DFT results

Within DFT-PBEsol, wurtzite InSb (-0.5% biaxial strain in the (0001) plane) is found to have a cell volume per atom of 34.4 A^3/atom. Measurements on unstrained InSb (F-43m) find a volume of 33.98 Å³/atom (diffraction). Within DFT-r2SCAN, In₂Ga₅As₇ in P1, no. 1 (+2.4% biaxial strain in the (100) plane) is found to have a cell volume per atom of 25.1 A^3/atom. Within PET-OMat-S (machine-learned potential), Sn₆SSe₃Te₂ in C2/m, no. 12 (-2.4% biaxial strain in the (001) plane) is found to have a cell volume per atom of 28.3 A^3/atom. Within rev-vdW-DF2, MnS2 in Fd-3m is found to have a cell volume per atom of 17.4 A^3/atom. When MnS2 (Pa-3) is measured, the volume is 18.76 Å³/atom (diffraction). Within DFT-r2SCAN, HfTa4NbC6 in P3m1 is found to have a cell volume per atom of 11.4 A^3/atom. Within DFT-r2SCAN, Sr₃Nb₂S₇ in C2/m, no. 12 (at 1.5 GPa) is found to have a cell volume per atom of 23.3 A^3/atom. Within GFN1-xTB (tight binding), ordered AlP₀.₂₅As₀.₇₅ in Amm2, no. 38 is found to have a cell volume per atom of 21.5 A^3/atom. Within SevenNet-l3i5 (machine-learned potential), Cr3Si-type Ta₃Si is found to have a cell volume per atom of 16.7 A^3/atom. Within r2SCAN+rVV10, PbSiCSn in R3m, no. 160 is found to have a cell volume per atom of 19.9 A^3/atom. Within SevenNet-l3i5 (machine-learned potential), ZrNbMo₂ in P2/m, no. 10 is found to have a cell volume per atom of 17.8 A^3/atom. Within PET-MAD-S 1.6 (machine-learned potential), KScHf₂O₆ in Amm2, no. 38 is found to have a cell volume per atom of 13.8 A^3/atom. HfO2 in Pca21 was studied in SevenNet-l3i5 (machine-learned potential), where its cell volume per atom equals 11.3 A^3/atom. In the lab, HfO2 (P21/c) shows a volume of 11.53 Å³/atom (diffraction). PdCo₃GeSi₃ in Pm, no. 6 was studied in DFT-PBE, where its cell volume per atom equals 12.9 A^3/atom. Within PBE+D4, AgCuAl2 in Pmm2 (+4.5% uniaxial strain along [001]) is found to have a cell volume per atom of 15.0 A^3/atom. 4H-Ge in P6₃/mmc, no. 194 was studied in DFT (LDA), where its cell volume per atom equals 22.6 A^3/atom. In experiments on Ge (Fd-3m), the volume is 22.63 Å³/atom (298 K, diffraction). CoPt3AgCd3 in P4mm was studied in DFT-PBE, where its cell volume per atom equals 17.1 A^3/atom. CaCu5-type LaCo5 in P6/mmm (-2% biaxial strain in the (0001) plane) was studied in DFT-PBE, where its cell volume per atom equals 14.2 A^3/atom. When unstrained LaCo5 (P6/mmm) is measured, the volume is 14.96 Å³/atom (diffraction). Ba₂PbSn₃O₉ in P4/mmm, no. 123 (+3% uniaxial strain along [100]) was studied in MACE-MPA-0 (machine-learned potential), where its cell volume per atom equals 14.7 A^3/atom. Within GFN1-xTB (tight binding), Bi₂Te₃ in R3̄m, no. 166 (-0.5% biaxial strain in the (0001) plane) is found to have a cell volume per atom of 30.2 A^3/atom. When unstrained Bi2Te3 (R-3m) is measured, the volume is 33.95 Å³/atom (diffraction). CsCl-type RbI in Pm3̄m, no. 221 (at 1 GPa) was studied in MACE-MPA-0+D3(BJ) (machine-learned potential), where its cell volume per atom equals 39.6 A^3/atom. When RbI (Fm-3m) at ambient pressure is measured, the volume is 49.21 Å³/atom (diffraction). Within DFT-r2SCAN, Ag₃Zn₃Sn₂ in Pm, no. 6 (+1% biaxial strain in the (010) plane) is found to have a cell volume per atom of 19.0 A^3/atom. Al3P2As in Cc was studied in PET-OMat-S (machine-learned potential), where its cell volume per atom equals 21.7 A^3/atom. ordered Hf₀.₅Zr₀.₅Si₂ in Pmma, no. 51 (-0.5% biaxial strain in the (010) plane) was studied in DFT-PBE, where its cell volume per atom equals 16.5 A^3/atom. Within MACE-MPA-0 (machine-learned potential), TaNb₂P₃ in Fdd2, no. 43 is found to have a cell volume per atom of 15.5 A^3/atom.